First-principles data

When monoclinic Ta2ScLuO8 (No. 3) is calculated with DFT-LDA (remark: doubtful), the electron band mass is 1.71 m_0.
When neutral H in an interstitial position in monoclinic TaCr3Ag2S8 (No. 10) (28-atom cell) is calculated with HSE06 hybrid DFT (remark: not the ground state), the calculated largest energy gap near the Fermi level is 1.091 eV, the calculated energy separation between the highest filled and lowest empty states is 1.091 eV, the total magnetic moment per cell is 19 μ_B and the maximum local spin moment is 3.063 μ_B.
When a neutral O interstitial in Ga6N5As (Cm) (24-atom cell) is calculated with r2SCAN meta-GGA, the density of states N(E) averaged over approximately E_F ± 0.4 eV is 0.026 states/eV per atom.
We ran TM on trigonal Ga2Ni2LaMg (No. 164) (remark: doubtful: it includes the strain energy of another functional's geometry) and found that its ΔH_f is -0.47 eV atom⁻¹.
We ran HSE06 hybrid DFT on a Mo atom occupying a Ti lattice site in cubic strontium titanate (1 in 8) (remark: doubtful: the moment doesn't fit the electron count, so bands are partly filled on this k-mesh) and found that its calculated largest energy gap near the Fermi level is 1.751 eV, its calculated energy separation between the highest filled and lowest empty states is 0.000 eV, its total magnetic moment per cell is 0.500 μ_B and its maximum local spin moment is 0.558 μ_B. As measured, undoped SrTiO3 (cubic perovskite, Pm-3m) has a band gap of 3.2 eV.
When a neutral C vacancy (site 3 of 4) in monoclinic WTa6C7 (No. 12) (56-atom cell) is calculated with HSE06 hybrid DFT, the density of states N(E) averaged over approximately E_F ± 0.4 eV is 0.285 states/eV per atom.
We ran r2SCAN meta-GGA on WMoGe2Si2 (Amm2) and found that its density of states N(E) averaged over approximately E_F ± 0.4 eV is 0.147 states/eV per atom.
We ran r2SCAN meta-GGA on tetragonal Al2In5As7 (No. 119) and found that its a is 4.233 angstrom and its c lattice constant is 41.79 angstrom.
When orthorhombic Au5AgTi4 (No. 65) is calculated with N12 (remark: doubtful: it includes the strain energy of another functional's geometry), the mixing enthalpy with respect to I4/mmm Ti2Au3 and I4/mmm Ti2Ag3 is -9.855 meV per atom.
When Co substituting for Ni in BaVNiAs2 (I-4m2) (1 in 5) is calculated with PBEsol+DMFT, the maximum dynamically screened moment of a d shell in the paramagnetic state is 1.040 μ_B and the largest unscreened (instantaneous) d-shell local moment is 2.143 μ_B.
We ran GGA-PBEsol on an Y atom occupying a Sc lattice site in tetragonal NbTiSc2Ge2 (No. 115) (1 in 8) and found that its density of states N(E) averaged over approximately E_F ± 0.4 eV is 0.786 states/eV per atom.
We ran HSE06 hybrid DFT on a Ti atom occupying a Sn lattice site in stannite CZTS (1 in 5) and found that its calculated largest energy gap near the Fermi level is 1.597 eV and its calculated energy separation between the highest filled and lowest empty states is 1.597 eV.
When an Ag atom occupying a Zn lattice site in tetragonal ZnPd4Y2Si3 (No. 115) (1 in 4) is calculated with r2SCAN meta-GGA, the density of states N(E) averaged over approximately E_F ± 0.4 eV is 0.517 states/eV per atom.
We ran r2SCAN meta-GGA on a (110) film of WCr3 (about 8 Å thick) and found that its density of states N(E) averaged over approximately E_F ± 0.2 eV is 0.966 states/eV per atom.
When hexagonal RhMnAs (No. 186) is calculated with GGA-PBEsol, the transverse wave speed c_T in a polycrystalline solid is 1.992 km/s and the elastic Debye temperature θ_D is 273.6 K.
When a Fe atom occupying a Ni lattice site (8-fold site) in rhombohedral Ni4Ti3 (No. 148) (1 in 16) is calculated with MACE-MPA-0 (machine-learned potential), the substitution energy E_sub is 0.13 eV.
We ran HSE06 hybrid DFT on CdSbAsO5 (P-1) and found that its median of the energy distribution of optical transitions is 8.843 eV.
When a Ta atom occupying a W lattice site in tetragonal CaWO4 (calcium tungstate) (No. 141) (1 in 6) is calculated with HSE06 hybrid DFT (remark: doubtful: two programs disagree under PBEsol), the substitution energy E_sub is 1.37 eV.
We ran r2SCAN+rVV10 on a two-dimensional (2D) nanosheet of monoclinic ReOF2 (No. 12) (2 layers) and found that its density of states N(E) averaged over approximately E_F ± 0.2 eV is 0.179 states/eV per atom.
We ran vdW-DF3-opt2 on a neutral Se vacancy (site 1 of 3) in orthorhombic SnAg2Se3 (No. 43) (24-atom cell, from the pure elements) (remark: doubtful: it includes the strain energy of another functional's geometry) and found that its formation enthalpy is 1.42 eV.
We ran GGA-PBEsol on trigonal BaSbAs (No. 156) (remark: without LO-TO splitting) and found that its ω_max(Γ) is 112 cm^-1.
When a (11-20) slab of rhombohedral IrKS2 (No. 166) (9.3 Å film) is calculated with HSEsol, the calculated band gap is 1.18 eV.
We ran N12 on a Ta atom occupying a Ni lattice site in spinel nickel germanate (1 in 8) (remark: doubtful: the moment doesn't fit the electron count, so bands are partly filled on this k-mesh) and found that its total magnetic moment per cell is 11.18 μ_B and its maximum local spin moment is 1.440 μ_B.
When a Sb atom occupying an As lattice site in chalcopyrite cadmium germanium arsenide (1 in 16) is calculated with HSE06 hybrid DFT, the substitution energy E_sub is 0.42 eV.
When a sheet of InSbTe3 (Pnma) (3 layers) is calculated with BEEF-vdW, the electron band mass is 0.36 m_0.
We ran SG4 on a (1 1 0) slab of cubic SnIrRuMg (No. 216) (8.9 Å film) and found that its calculated band gap is 0.00 eV.
We ran r2SCAN meta-GGA on Hf4IrAs (P4/mcc) and found that its a is 6.476 angstrom, its c lattice constant is 5.572 angstrom, its density ρ is 13.95 g/cm3, its average distance from each atom to its closest neighbor is 2.767 angstrom and its min. internuclear distance is 2.763 angstrom.
We ran r2SCAN meta-GGA on monoclinic Ga2CoBa (No. 11) and found that its b-axis length is 7.050 angstrom, its c lattice constant is 6.338 angstrom, its density ρ is 6.439 g/cm3, its average distance from each atom to its closest neighbor is 2.625 angstrom and its mean bond length at the Co site for 6-fold coordination is 2.461 angstrom.
We ran HSE06 hybrid DFT on tetragonal GaZn2AgO4 (No. 121) and found that its volume per atom is 12.7 Å3/atom.
When tetragonal MoRbPO5Cl (No. 129) is calculated with PBEsol+SOC, the maximum local spin moment is 0.829 μ_B and the maximum absolute local orbital moment is 0.043 μ_B. Experiment gives MoRbPO5Cl (P4/nmm) an ordered moment of 0.53 μB (for Mo, 1.5 K, neutron powder diffraction).
We ran GGA-PBEsol on hexagonal AlPtZr (No. 189) and found that its density ρ is 9.958 g/cm3, its average distance from each atom to its closest neighbor is 2.666 angstrom, its a is 6.815 angstrom, its c lattice constant is 3.897 angstrom and its mean bond length at the Al site for 4-fold coordination is 2.595 angstrom.
We ran r2SCAN+SOC on a (1 0 0) slab of tetragonal Ag5MgSr (No. 119) (10.8 Å film) and found that its work function φ is 3.86 eV.